Q: What does PBEsol give for rhombohedral Al8C3N4 (space group R-3m) (at 2.5 GPa)?
A: The change in volume is -1.361 %.

Q: What does PBE give for tetragonal HfZr2TiO8 (space group P-4m2) (at 16 GPa)?
A: The volume is 10 Å³/atom.

Task: estimate the PBE result for tetragonal Li2VS2 (space group P-4m2).
Answer: net magnetic moment 0.6 μB/atom

Task: estimate the PBEsol result for w-BN (space group P63mc) (+1% uniaxial strain along [11-20]).
Answer: lattice constant a 2.546 Å, lattice constant c 4.203 Å, density 3.473 g/cm³, mean distance to the nearest neighbour 1.560 Å, shortest distance from B to its first shell of neighbours 1.560 Å and longest distance from B to its first shell of neighbours 1.574 Å
In experiments on unstrained BN (wurtzite, P63mc), a = 2.55 Å (300 K) and the density is 3.48 g/cm³ (300 K).

Q: What does PET-OMat-S (machine-learned potential) give for tetragonal WMoSi4 (space group P4/mmm) (+2% axial strain in the [110] direction)?
A: The volume is 14 Å³/atom.

Task: estimate the r2SCAN result for orthorhombic TaNbO5 (space group Cmcm).
Answer: mean electron effective mass 0.43 m_e

Task: estimate the LDA (VWN) result for scacchite (MnCl2) (remark: not the ground state).
Answer: net magnetic moment 1.7 μB/atom

Q: What does r2SCAN+D3(BJ) give for rhombohedral BiAlSb2Te6 (space group R3m) (+0.8% isotropic strain within the (0001) plane)?
A: The volume is 32 Å³/atom.

Task: estimate the r2SCAN result for CuPt-ordered InGaSb2 (space group R3m) (+1.5% (0001) biaxial strain, out-of-plane dimension fixed).
Answer: energy relative to the unstrained cell 4.796 meV/atom and mean in-plane stress, positive in tension 1.567 GPa

Task: estimate the PBE+U result for rhombohedral BaFe2Mn2O8 (space group R-3).
Answer: formation energy -2.0 eV/atom

Task: estimate the PBEsol result for monoclinic WMo2 (space group C2/m) (-1% isotropic strain within the (001) plane).
Answer: theoretical band gap 0.0 eV

Task: estimate the HSE06@PBE result for orthorhombic CdIn2Se2Te2 (space group Ama2).
Answer: theoretical band gap 0.8 eV

Q: What does PBEsol give for monoclinic AlNbO4 (space group P21) (remark: without LO-TO splitting)?
A: The highest zone-center phonon frequency is 821 cm-1.

Q: What does MEAM (force field) give for MnFe2Ni9 (space group P-3m1) (-1.5% uniaxial strain along [11-20])?
A: The volume is 11 Å³/atom.

Task: estimate the revPBE+D3(BJ) result for AuO4I (space group I-42m).
Answer: density of states within about 0.2 eV of the Fermi level 0.370 states/eV per atom

Q: What does PBEsol give for orthorhombic SnSi3C4 (space group Pmm2)?
A: The lowest optical phonon at the zone centre (negative if imaginary) is 167.4 cm⁻¹.

Task: estimate the PBEsol result for orthorhombic Mg3Zn2Se5 (space group Immm).
Answer: volume 20 Å³/atom

Task: estimate the PBE result for trigonal TiVS4 (space group P-3m1) (remark: doubtful: it includes the strain energy of another functional's geometry).
Answer: formation energy -1.0 eV/atom

Q: What does HSE06 give for SiO2 (space group Fd-3m) (+2% biaxial strain in the (110) plane, other dimensions held)?
A: The theoretical band gap is 6.9 eV.
Measurements on unstrained SiO2 (phase not stated) find a band gap of 9.0 eV (indirect).

Q: What does PET-OMAD-S (machine-learned potential) give for trigonal Al5InN6 (space group P-3m1)?
A: The volume is 9 Å³/atom.

Q: What does CHGNet 0.3.0 (machine-learned potential) give for cubic Fe5Co3 (space group Im-3m) (+1.5% isotropic strain within the (111) plane)?
A: The energy relative to the unstrained cell is 4.468 meV/atom and the mean in-plane stress, positive in tension is 4.214 GPa.

Task: estimate the PBE result for orthorhombic CuCrTiSe4 (space group Ima2).
Answer: net magnetic moment 0.4 μB/atom

Task: estimate the PBE result for RbSr2AsI2 (space group P-6m2).
Answer: bulk modulus 21 GPa

Q: What does PET-MAD-S 1.6+D3(BJ) (machine-learned potential) give for rhombohedral Li8PbO6 (space group R-3)?
A: The volume is 9 Å³/atom.
Experimentally, it has a volume of 9.24 Å³/atom (diffraction).

Q: What does PBEsol give for Ta3NbO10 (space group Pmm2)?
A: The hole mass (harmonic mean over directions) is 1.795 m_e.

Q: What does PBE give for tetragonal WGeSi (space group I4mm)?
A: The elastic Debye temperature is 501.2 K.

Q: What does PBEsol give for rhombohedral AuAg3In (space group R3m)?
A: The volume is 18 Å³/atom.

Task: estimate the PBEsol result for monoclinic PdNi3SiGe3 (space group Pm).
Answer: lattice constant a 5.388 Å, lattice constant b 3.436 Å, lattice constant c 5.834 Å, density 8.126 g/cm³, mean distance to the nearest neighbour 2.344 Å and β of the conventional cell 90.20 °

Task: estimate the r2SCAN result for orthorhombic HfZr3O8 (space group Amm2) (-1% isotropic strain within the (001) plane).
Answer: mean electron effective mass 0.90 m_e

Q: What does PBE+D3(BJ) give for rhombohedral BiSb3Te6 (space group R3m)?
A: The lattice constant a is 4.300 Å, the lattice constant c is 59.93 Å, the density is 6.954 g/cm³, the mean distance to the nearest neighbour is 3.049 Å, the shortest distance from Bi to its first shell of neighbours is 3.060 Å and the longest distance from Bi to its first shell of neighbours is 3.230 Å.

Task: estimate the LDA result for orthorhombic MgMnSeTe (space group Pmm2) (remark: not the ground state).
Answer: lowest optical phonon at the zone centre (negative if imaginary) 52.07 cm⁻¹

Q: What does PBE give for WMo4As4P (space group Cm) (+2.4% biaxial strain in the (001) plane)?
A: The density of states within about 0.2 eV of the Fermi level is 0.462 states/eV per atom.